Formula & Symmetry & System & Method & Remark & Result & measured \\
\hline
In2PbBr6 & R3 & - & PBEsol & - & ΔHf -0.93 eV atom⁻¹ & - \\
LiMg2 & C2/c & - & r²SCAN+SOC & - & V/N 21.4 Å³/atom & - \\
YZrInGa & F-43m & - & r²SCAN & - & near-Fermi-level density of states (DOS, window half-width ≈ 0.2 eV) 1.093 states/eV per atom; Fermi-surface average of vF 3.209 10⁵ m/s & - \\
InAl2NP2 & Imm2 & -1.5% biaxial strain in the (001) plane & PET-OMat-S (machine-learned potential) & - & V/N 18.4 Å³/atom & - \\
RbCu2VS4 & Ama2 & - & r²SCAN & - & V/N 22.9 Å³/atom & volume = 22.71 Å³/atom (293 K, diffraction) \\
NiPtCo4 & P6/mmm & under an applied pressure of 9 GPa & EAM (force field) & without LO-TO splitting & highest Γ-point phonon frequency 337 cm⁻¹ & - \\
MgCa2PAs & Cmc21 & - & B1WC & - & computed energy gap 2.15 eV & - \\
ordered RbLiTe0.5Se0.5 & Imma & - & mBEEF & - & V/N 29.7 Å³/atom & - \\
kesterite CZGS & I-4 & ε_biax = +2% in the (100) plane & PET-OMAD-S+D3(BJ) (machine-learned potential) & - & energy relative to the unstrained structure 3.748 meV/atom; mean in-plane normal stress in the tension-positive convention 1.720 GPa & - \\
Hg6Se5Te & P3m1 & - & r²SCAN & without LO-TO splitting & highest Γ-point phonon frequency 173 cm⁻¹ & - \\
AuS2Cl & C2221 & - & SevenNet-0+D3(BJ) (machine-learned potential) & - & V/N 23.9 Å³/atom & - \\
Al3MoY2 & R-3m & - & rMS-RPBEl & - & near-Fermi-level density of states (DOS, window half-width ≈ 0.2 eV) 0.762 states/eV per atom & - \\